Computed values

When TaCo (space group Pm-3m) (-3% biaxial strain in the (001) plane) is calculated with r2SCAN meta-GGA (remark: not the ground state), the calculated band gap is 0.00 eV. We ran HSE06+D3(BJ) on monoclinic C8H18N2Te4 (space group C2/m) ((100) plane strained biaxially by +1.5%, remaining dimensions unchanged) and found that its calculated band gap is 1.39 eV. When Zn5STe4 (space group Imm2) is calculated with HSE06 hybrid DFT, the calculated band gap is 2.02 eV. When monoclinic Ti2WAl2 (space group C2/m) ((001) plane strained biaxially by +2.4%, remaining dimensions unchanged) is calculated with HSEsol, the calculated band gap is 0.00 eV. We ran HSE12s on trigonal MgInCoCl6 (space group P312) and found that its calculated band gap is 1.53 eV. When monoclinic Y2Zn2Cu (space group C2/m) (using the La2Zn2Cu cell parameters) is calculated with PBEsol+SOC, the calculated band gap is 0.00 eV. Experiment gives unstrained Ag2ZnSiS4 (monoclinic, Pc) a band gap of 3.28 eV (direct). We ran HSE06 hybrid DFT on kesterite Ag2ZnSiS4 (ε_biax = -1.5% in the (001) plane) and found that its calculated band gap is 2.85 eV. Measurements on In0.4Ga0.6Sb (alloy, F-43m) find a band gap of 0.4 eV (polycrystal, 300 K, electrical and optical). When monoclinic ordered In0.4Ga0.6Sb (space group Cm) is calculated with PBEsol+D3, the calculated band gap is 0.00 eV. When triclinic Sb2SnTeSe4 (space group P1) is calculated with r2SCAN meta-GGA, the calculated band gap is 1.39 eV. We ran r2SCAN meta-GGA on Ga7AlAs2Sb6 (space group Pm) (+2.4% biaxial strain in the (001) plane, other dimensions held) and found that its calculated band gap is 0.00 eV. When triclinic AgPAsN (space group P1) is calculated with DFT (PBEsol) (remark: doubtful: the cells may differ in a second way, such as a distortion that only some of them made, so their differences needn't come from the stated change), the calculated band gap is 0.00 eV. We ran r2SCAN+D3(BJ) on triclinic CuClI (space group P-1) ([100] axis strained by +1.5%, remaining dimensions unchanged) and found that its calculated band gap is 0.00 eV. We ran DFT (PBEsol) on monoclinic Cu2HgZrS2Te2 (space group C2) (uniaxially strained by -0.75% along [001]) and found that its calculated band gap is 0.28 eV. We ran SOGGA11 on tetragonal Mn4CoAl5 (space group P4/mmm) and found that its calculated band gap is 0.00 eV. When BaCuSO (space group Pmmm) (-1.5% uniaxial strain along [001]) is calculated with HSE06 hybrid DFT, the calculated band gap is 0.00 eV. When orthorhombic ScPtPdCu (space group Pmmm) is calculated with r2SCAN meta-GGA, the calculated band gap is 0.00 eV. When tetragonal Pt4NiCu3 (space group P4/mmm) (uniaxially strained by +3% along [100]) is calculated with HSE06 hybrid DFT, the calculated band gap is 0.00 eV. In experiments on SnSeS (alloy, P-3m1), the band gap is 1.59 eV (nanostructure, diffuse reflectance). We ran HSE06+D3(BJ) on SnSeS (space group P3m1) and found that its calculated band gap is 1.25 eV. We ran DFT-LDA on triclinic C6H4F4Br2P2 (space group P-1) and found that its calculated band gap is 2.64 eV. When MnIrO4 (space group P2/m) (-1% biaxial strain in the (100) plane) is calculated with r2SCAN+rVV10 (remark: doubtful), the calculated band gap is 0.00 eV. When orthorhombic Mn2ReAl5 (space group Amm2) is calculated with HSE06 hybrid DFT, the calculated band gap is 0.00 eV. We ran WC on orthorhombic V2FeGa (space group Ama2) and found that its calculated band gap is 0.00 eV. We ran HSE06 hybrid DFT on tetragonal La2Lu2Ge2O (space group I4/mmm) and found that its calculated band gap is 0.00 eV. When tetragonal Hf4CO2N (space group P4/mmm) (using the Ti4CO2N cell parameters) is calculated with mTASK, the calculated band gap is 0.00 eV.